Calculated properties

[DFT (r2SCAN)] MgTaIrZn (space group F-43m): E_f = -0.37 eV per atom
[hybrid DFT (HSE06)] CaZn3SeTe3 (space group R3m): calculated electronic band gap = 2.23 eV
[SOGGA] K2SnCl6 (space group P-3m1): volume per atom = 28.1 Å3/atom; vs experimental value: K2SnCl6 (P4/mnc): volume = 27.61 Å³/atom (diffraction)
[PET-OMAD-S (machine-learned potential)] chalcopyrite CdGeAs2 (space group I-42d), +1.2% shear strain between [001] and [110] (remark: without LO-TO splitting): ω_max(Γ) = 257 cm^-1; vs experimental value: CdGeAs2 (I-42d): highest zone-centre phonon = 274 cm⁻¹ (at room temperature, by Raman scattering, on a slice of an ingot)
[DFT-PBEsol] ScInS2 (space group R3m): calculated electronic band gap = 0.00 eV
[r2SCAN+rVV10] kesterite Cu2ZnGeS4 (space group I-4), +3% biaxial strain in the (100) plane: strain energy = 9.946 meV/atom, mean in-plane normal stress in the tension-positive convention = 2.850 GPa
[DFT (r2SCAN)] Nb4ZnSiC2 (space group P-6m2): density of electronic states g(E) within roughly 0.2 eV on either side of the Fermi level = 0.401 states/eV per atom
[hybrid DFT (HSE06)] ordered AgGaS1.5Te0.5 (space group C2), (010)-plane biaxial strain: +0.75%: calculated electronic band gap = 1.89 eV
[r2SCAN+D4] ordered Mg0.125Zn0.875S (space group P3m1): calculated electronic band gap = 2.88 eV
[PBEsol+DMFT] V2TaIr (space group P42/mmc): calculated electronic band gap = 0.00 eV
[DFT (r2SCAN)] HfCoNiSi2 (space group I-4m2): calculated electronic band gap = 0.00 eV
[DFT-PBEsol] TiNbRu2 (space group Fm-3m) (remark: without LO-TO splitting): ω_max(Γ) = 218 cm^-1
[DFT-PBEsol] Ba3CaBiTe2Br (space group Immm) (remark: doubtful: the cell and its end members may not have kept one structure): energy of mixing ΔE_mix (reference states: Ba4BiTe2Br and Ca4BiTe2Br, both in space group I4/mmm) = 34.70 meV/atom
[PBEsol+D3] BeCd3TeS3 (space group R3m): B_0 = 66 GPa
[r2SCAN-L] ordered Ca3Mg0.5Cd1.5Ga (space group I4mm): volume per atom = 26.7 Å3/atom
[optB86b-vdW] MgTa2Sn (space group P4/mmm): density of electronic states g(E) within roughly 0.2 eV on either side of the Fermi level = 0.415 states/eV per atom, avg. Fermi velocity v_F = 4.528 10⁵ m/s
[AM05] PtCu4 (space group I4/m): calculated electronic band gap = 0.00 eV
[hybrid DFT (HSE06)] Ta2W2Mo (space group C2/m): lowest optical-branch frequency at the BZ center (negative for an imaginary mode) = 120.7 cm^-1
[TM] NbGa (space group Cmcm), (010)-plane biaxial strain: -1%: calculated electronic band gap = 0.00 eV
[HSE12s] alpha2-Ti3Ga: calculated electronic band gap = 0.00 eV
[DFT (r2SCAN)] ordered Ca2NBr0.5I0.5 (space group R-3m): volume per atom = 21.6 Å3/atom
[MS-PBEl] tetragonal SiS2 (space group I-42d), (001)-plane biaxial strain: -1.6%: strain energy = 1.199 meV/atom, mean in-plane normal stress in the tension-positive convention = -0.452 GPa
[DFT-PBEsol] HfVAl2 (space group P4/mmm): volume per atom = 16.1 Å3/atom
[DFT (r2SCAN)] TiAg2In4 (space group P4/mmm): density of electronic states g(E) within roughly 0.2 eV on either side of the Fermi level = 0.393 states/eV per atom
[DFT-PBEsol] FeZn2 (space group Cmcm): isotropic aggregate V_P = 4.939 km/s, transverse acoustic velocity v_T in polycrystalline form = 2.565 km/s, Debye temperature Θ_D from the average sound velocity = 367.1 K
[DFT (r2SCAN)] BeCN2 (space group I-4m2) (remark: without LO-TO splitting): ω_max(Γ) = 2184 cm^-1
[BLYP] LiNbO3-type ZnSnO3 (space group R3c), +3% biaxial strain in the (11-20) plane, other dimensions held: strain energy = 20.21 meV/atom, mean in-plane normal stress in the tension-positive convention = 8.472 GPa
[DFT-PBEsol] chalcopyrite CuGaS2: volume per atom = 18.3 Å3/atom; vs experimental value: volume = 18.72 Å³/atom (diffraction)
[DFT (LDA)] Ca3AgMg2 (space group P4/mmm): volume per atom = 26.5 Å3/atom
[DFT-PBEsol] Heusler VFe2Si, pressure: 7.5 GPa: density of electronic states g(E) within roughly 0.2 eV on either side of the Fermi level = 0.963 states/eV per atom, avg. Fermi velocity v_F = 1.670 10⁵ m/s, spin polarisation in the vicinity of the Fermi level = 76.34 %, maximum local spin moment = 0.430 Bohr magnetons
[DFT (r2SCAN)] ordered Cs0.5K0.5LiTe (space group P4mm): highest phonon frequency at q = 0 for the cell used in the calculation = 332.0 cm^-1
[DFT (r2SCAN)] NbPt (space group Pmma): density of electronic states g(E) within roughly 0.2 eV on either side of the Fermi level = 0.818 states/eV per atom, avg. Fermi velocity v_F = 4.229 10⁵ m/s